compound	space group	case	theory	remark	result	measured
monoclinic ordered Ga₀.₆Al₀.₄As	Cm	neutral As vacancy (VAs) (site 1 of 3), 30-site supercell	r2SCAN meta-GGA	doubtful: the moment doesn't fit the electron count, so bands are partly filled on this k-mesh	M_tot per cell 0.778 μ_B; max. atomic spin moment m_s 0.086 μ_B	-
tetragonal SrFe₂As₂	I4/mmm	-	r2SCAN meta-GGA	doubtful	near-Fermi-level density of states (DOS, window half-width ≈ 0.4 eV) 0.678 states/eV per atom	-
ordered Cd₀.₅Zn₀.₅S	-	(112̄0) thin film, around 8 Å in thickness, indices relative to the ordered structure's axes, outermost S exchanged for O	DFT (PBEsol)	-	mean NN distance 2.154 Å; distance between the outermost atomic planes 5.909 Å; d_NN between a substituted site and the rest of the film 1.862 Å	-
tetragonal Ga₃SbS₄	I4/mmm	substitutional Sn on the Sb site (SnSb), 1-in-4 replacement	PET-OMat-S (machine-learned potential)	-	substitutional energy -0.59 eV	-
rhombohedral ScZnInO₄	R3m	(112̄0) slab, 8.5-Å-thick slab	DFT (PBE)	-	electron affinity χ 3.14 eV	-
D023 ZrAl3	I4/mmm	(100) surface, 8.0 Å film	EAM (force field)	-	surface energy 1.02 J m-2	-
rock-salt InN	Fm3̄m	-	SevenNet-0 (machine-learned potential)	-	formation energy per atom 0.25 eV/atom	InN (P63mc): formation enthalpy = -4.2 kcal/mol (298 K)
TiMoN2	P-3m1	-	rVV10	-	near-Fermi-level density of states (DOS, window half-width ≈ 0.2 eV) 0.265 states/eV per atom	-
GaSe	P-6m2	sheet, 1 layer	HSE06@PBE	-	theoretical energy band gap 2.84 eV	GaSe (single tetralayer (Se-Ga-Ga-Se), P-6m2): optical gap = 3.3 eV (monolayer, cathodoluminescence)
orthorhombic HfTa₂C₃	Immm	(001) slab, 19.2-Å-thick slab	r2SCAN+rVV10	doubtful: it includes the strain energy of another functional's geometry	surface energy 4.15 J m-2	-
Pt	Fm-3m	neutral H interstitial, 27-atom cell	DFT (PBEsol)	doubtful	near-Fermi-level density of states (DOS, window half-width ≈ 0.4 eV) 1.413 states/eV per atom	-
tetragonal Li₂Ga₂SiGe	P4̄m2	-	optB86b-vdW	-	volume 17.4 Å3/atom	-
cubic Si₄GeC₃	P4̄3m	-	DFT-LDA	-	excess enthalpy over a mechanical mixture of F4̄3m SiC and F4̄3m SiGe 397.1 meV/atom	-
orthorhombic La₄O₂Se₃S	Pmc2₁	-	DFT (PBEsol)	-	formation energy per atom -2.62 eV/atom	-
Sc5InN6	Cmmm	O substituting for N (site 1 of 4), 1 in 12	MACE-MPA-0 (machine-learned potential)	-	substitutional energy -3.21 eV	-
3R-WS₂	-	nanosheet, 4 ML	DFT-LDA	doubtful	electron affinity χ 3.82 eV	-
monoclinic FePtSi₂	P2₁	(001) slab, 14.1-Å-thick slab	SCAN	doubtful: it includes the strain energy of another functional's geometry	surface energy 1.76 J m-2	-
orthorhombic TiNiGeV	Pmn2₁	(100) slab, 4.2-Å-thick slab	DFT (PBEsol)	-	near-Fermi-level density of states (DOS, window half-width ≈ 0.2 eV) 1.198 states/eV per atom	-
orthorhombic Ag₂NiSn	Pmn2₁	-	PET-OMat-S (machine-learned potential)	without LO-TO splitting	highest-frequency Γ mode without LO–TO splitting 174 cm-1	-
cubic Sr₂FeH₆	Fm3̄m	-	DFT (PBEsol)	-	formation energy per atom -0.58 eV/atom	-
trigonal Hf₃TaNb₂N₆	P3m1	-	r2SCAN meta-GGA	-	near-Fermi-level density of states (DOS, window half-width ≈ 0.4 eV) 0.288 states/eV per atom	-
orthorhombic InS	Pnnm	(001) slab, 7.9-Å-thick slab	HSE06 hybrid DFT	-	theoretical energy band gap 2.03 eV	bulk InS (Pnnm): band gap = 1.9 eV (single crystal, 300 K, optical measurements)
cubic diamond (C)	-	(110) slab, 7.5 Å film with H-terminated surfaces	DFT (PBEsol)	-	centre-to-centre vertical distance between the film's highest and lowest atoms other than hydrogen 6.240 Å; smallest separation between two non-hydrogen atoms 1.519 Å	-
monoclinic Co₂NiSi₆	C2/m	neutral Ni vacancy (VNi), 36-site supercell	DFT (PBE)	-	average outward displacement of the defect's nearest neighbors -0.083 Å; largest displacement magnitude among host-lattice atoms 0.090 Å	-
rhombohedral Sb₂SSeTe	R3m	nanosheet, 1L	PBE+D3	doubtful	electron affinity χ 4.46 eV	-
W2S3Se	P-6m2	As substituting for S (site 3 of 3), 1 in 18	DFT (PBE)	doubtful	M_tot per cell 0.253 μ_B; max. atomic spin moment m_s 0.054 μ_B	-
trigonal InAlPSb	P3m1	-	PET-OMat-S (machine-learned potential)	-	compression modulus 48 GPa	-
trigonal Al₂InGaO₆	P3̄m1	(101̄0) slab, 8.2-Å-thick slab	DFT-LDA	-	valence band maximum below the vacuum level 6.29 eV	-
rhombohedral Sn₃SSe₅	R3	nanosheet, 1L	HSE06@PBE	doubtful	electron affinity χ 4.99 eV	-
fcc Pd	-	substitutional Pt dopant (PtPd), 1-in-27 replacement	optB88-vdW	doubtful: it includes the strain energy of another functional's geometry	substitutional energy -0.09 eV	-
LiFeP	P4/nmm	neutral Li-on-Fe antisite, 24-atom cell, from the pure elements	DFT (PBE)	-	E_f 0.71 eV	-
TaC	-	(110) thin film, around 8 Å in thickness	r2SCAN meta-GGA	-	work function Φ 4.17 eV	-